Simulation summary

Q: What does r²SCAN+D3(BJ)-ATM give for magnesium silicon nitride (MgSiN2) (P3m1, No. 156)?
A: The bulk modulus is 168 GPa.
As measured, MgSiN2 (Pna21) has a bulk modulus of 184 GPa (powder).

Q: What does PBE give for GeSi4 (C2/m)?
A: The shortest distance between two atoms other than H is 2.369 Å.

Q: What does PBEsol give for the (110) surface of body-centered cubic tantalum (9.3 Å slab)?
A: The density of states within about 0.2 eV of the Fermi level is 1.274 states/eV per atom.

Q: What does PBE give for the (100) surface of orthorhombic nickel germanide (Pnma, No. 62) (5.3 Å slab) (remark: doubtful: it includes the strain energy of another functional's geometry)?
A: The surface energy is 1.52 J/m².